First-principles data

PET-OMat-S (machine-learned potential) gives wurtzite AlAs (space group P63mc) a volume of 23.6 Å³/atom. Experimentally, AlAs (F-43m) has a volume of 22.67 Å³/atom (diffraction).
GGA-PBE predicts that In₄GaPAs₄ (space group I4mm) (-3% uniaxial strain along [100]) has a volume of 22.3 Å³/atom.
SevenNet-l3i5 (machine-learned potential) predicts that Mn3Ni3Sn2 (space group Amm2) (+2.4% biaxial strain in the (001) plane) has a volume of 14.0 Å³/atom.
GGA-PBEsol gives YGa₃ (space group Pm3̄m) a volume of 18.7 Å³/atom.
GGA-PBEsol gives CuPbAs (space group P4₂/mmc) a volume of 25.8 Å³/atom.
r²SCAN predicts that rutile HfO2 (space group P42/mnm) has a volume of 12.4 Å³/atom. Experimentally, HfO2 (P21/c) has a volume of 11.53 Å³/atom (diffraction).
GGA-PBE gives Ta₂O₅ (space group Pbam) (-1.2% biaxial strain in the (010) plane) a volume of 17.3 Å³/atom. As measured, unstrained Ta2O5 (Pmmm) has a volume of 12.73 Å³/atom (diffraction).
GGA-PBE gives Pt₃Ir₅Si₈ (space group Cm) a volume of 14.8 Å³/atom.
PET-OMAD-S (machine-learned potential) predicts that Ge2STe (space group Cm) has a volume of 23.1 Å³/atom.
r²SCAN predicts that AlIn₂GaAs₄ (space group P4̄2m) (+1.6% uniaxial strain along [001]) has a volume of 25.6 Å³/atom.
GFN1-xTB (tight binding) predicts that TiMoS₃Se (space group P3m1) (+0.75% biaxial strain in the (0001) plane) (remark: doubtful: it relaxed to a cell whose proportions differ from the given one's by over 8%) has a volume of 18.3 Å³/atom.
GGA-PBE gives MgCuPCl (space group Pmm2) (at 3 GPa) a volume of 20.9 Å³/atom.
GGA-PBE predicts that Li₆PAs (space group P6̄m2) has a volume of 15.3 Å³/atom.
r²SCAN predicts that Na₂O (space group Pn3̄m) has a volume of 20.7 Å³/atom. Measurements on Na2O (Fm-3m) find a volume of 14.25 Å³/atom (diffraction).
AM05 gives YTaO₄ (space group P4̄m2) a volume of 11.3 Å³/atom. Experiment gives YTaO4 (P2/c) a volume of 12.21 Å³/atom (diffraction).
PET-OMAD-S (machine-learned potential) gives B2 RuZr (space group Pm-3m) a volume of 16.8 Å³/atom. In experiments on it, the volume is 17.21 Å³/atom (diffraction).
PBE+U gives Sr₂VRuO₆ (space group P1̄) a volume of 12.2 Å³/atom.
rVV10 predicts that RePBr (space group P6̄m2) has a volume of 19.2 Å³/atom.
GGA-PBE predicts that alpha-Ga₂O₃ (at 3 GPa) has a volume of 9.9 Å³/atom. Experimentally, Ga2O3 (C2/m) at ambient pressure has a volume of 10.44 Å³/atom (273 K, diffraction).
MS2 gives rocksalt LaP a volume of 27.5 Å³/atom. In the lab, it shows a volume of 27.34 Å³/atom (diffraction).
PW91 gives SrZn2Ga2 (space group P4/nmm) a volume of 20.9 Å³/atom.
GGA-PBEsol predicts that HFeSe₂ (space group Cmcm) has a volume of 15.9 Å³/atom.
PET-OMat-S (machine-learned potential) gives CdZnSi₂O₆ (space group R3) (+1.5% biaxial strain in the (0001) plane) a volume of 10.9 Å³/atom.
rigid-ion Morse (force field) predicts that TiSi3O8 (space group C2/m) (+1.5% biaxial strain in the (010) plane) has a volume of 9.0 Å³/atom.
GGA-PBEsol gives TlTi₅S₈ (space group C2/m) (-2.4% biaxial strain in the (001) plane) a volume of 17.3 Å³/atom.
GFN1-xTB (tight binding) gives SnGe (space group F-43m) a volume of 28.3 Å³/atom.
r²SCAN predicts that Pb₃CdSn₂S₆ (space group Cmmm) (+0.75% biaxial strain in the (100) plane) has a volume of 25.4 Å³/atom.
GGA-PBE predicts that Al₄P₃As (space group Amm2) has a volume of 21.6 Å³/atom.
PET-OMat-S+D3(BJ) (machine-learned potential) predicts that MgZn4O5 (space group I-4m2) (at 5 GPa) has a volume of 11.7 Å³/atom.
PET-OMat-S (machine-learned potential) gives LaF₃ (space group Pnma) (+1% uniaxial strain along [100]) a volume of 14.6 Å³/atom. Measurements on unstrained LaF3 (P-3c1) find a volume of 13.74 Å³/atom (diffraction).
AM05 gives TiNi (space group P6̄m2) a volume of 13.1 Å³/atom. In the lab, TiNi (P21/m) shows a volume of 13.68 Å³/atom (diffraction).
PET-OMat-S (machine-learned potential) gives MgAg₃ (space group P6₃/mmc) a volume of 18.0 Å³/atom. Experimentally, MgAg3 (Pm-3m) has a volume of 17.34 Å³/atom (diffraction).